BaRuO4 (space group P21/c) by r2SCAN => volume 17 Å³ per atom
Ba3Si6O6(CN2)3N4 (space group P1) by PBE0 => volume 15 Å³ per atom
Cu2V2Te3 (space group P63/mmc) by r2SCAN => volume 21 Å³ per atom
BiF3 (space group R-3c) by r2SCAN => volume 23 Å³ per atom; vs lab value: BiF3 (Fm-3m): volume = 12.10 Å³/atom (295 K, diffraction)
Sr4HfSb4 (space group P-43n) by r2SCAN+rVV10 => volume 37 Å³ per atom
Ge2AsSe2 (space group R3m) by r2SCAN+rVV10 => volume 23 Å³ per atom
rutile NbO2 (space group P42/mnm) by r2SCAN => volume 12 Å³ per atom; vs lab value: NbO2 (I41/a): volume = 11.69 Å³/atom (diffraction)
BaAu5 (space group P6/mmm) by r2SCAN => volume 22 Å³ per atom; vs lab value: volume = 21.23 Å³/atom (diffraction)
RuIr2ZnGa2Ge2 (space group Pnn2) by r2SCAN => volume 15 Å³ per atom
Li3Ag2F4 (space group P-3m1) by r2SCAN => volume 10 Å³ per atom
ScInO3 (space group R-3) by r2SCAN => volume 12 Å³ per atom
γ′-GaSe (space group R-3m) by HSE06 => volume 28 Å³ per atom; vs lab value: GaSe (P63/mmc): volume = 24.24 Å³/atom (diffraction)
Cd4AsI5 (space group P3m1) by r2SCAN+rVV10 => volume 35 Å³ per atom
Dy2O2S (space group P-3m1) by r2SCAN => volume 16 Å³ per atom
ZnInGaGeAs4 (space group I-4) by HSE06 => volume 24 Å³ per atom
Ba2YAlO5 (space group P21/c) by r2SCAN => volume 16 Å³ per atom
Mg4SiS6 (space group Cc) by r2SCAN => volume 22 Å³ per atom
Ga2PSe (space group P3m1) by r2SCAN+rVV10 => volume 22 Å³ per atom
BaGeF6 (space group R-3m) by r2SCAN => volume 14 Å³ per atom; vs lab value: volume = 13.63 Å³/atom (diffraction)
Tm2CdO2Cl4 (space group P-3m1) by r2SCAN+D4 => volume 21 Å³ per atom
Ni3Zn4Ge4 (space group P-43m) by r2SCAN => volume 15 Å³ per atom
Bi2Ti2O7 (space group P32) by r2SCAN => volume 13 Å³ per atom
CsBa3Ca12Nb16O48 (space group Fm-3) by r2SCAN => volume 13 Å³ per atom
Li2Cu5Zn5 (space group P3m1) by r2SCAN => volume 13 Å³ per atom
CaCu2GeTe4 (space group I-42m) by HSE06 => volume 31 Å³ per atom
Rh3Ir5Sb8Se6S2 (space group R3) by r2SCAN => volume 20 Å³ per atom
MgCdZnAs2 (space group I41/acd) by r2SCAN => volume 23 Å³ per atom
Ga2Al2Hf3Sn2O16 (space group C2/m) by r2SCAN => volume 12 Å³ per atom
VBO4 (space group I-4) by PBEsol => volume 15 Å³ per atom
MgPtBe4 (space group F-43m) by r2SCAN => volume 10 Å³ per atom
Zr2(BO4)(AsO4) (space group I-4m2) by r2SCAN => volume 11 Å³ per atom
L12 Ni3Cu by r2SCAN => volume 11 Å³ per atom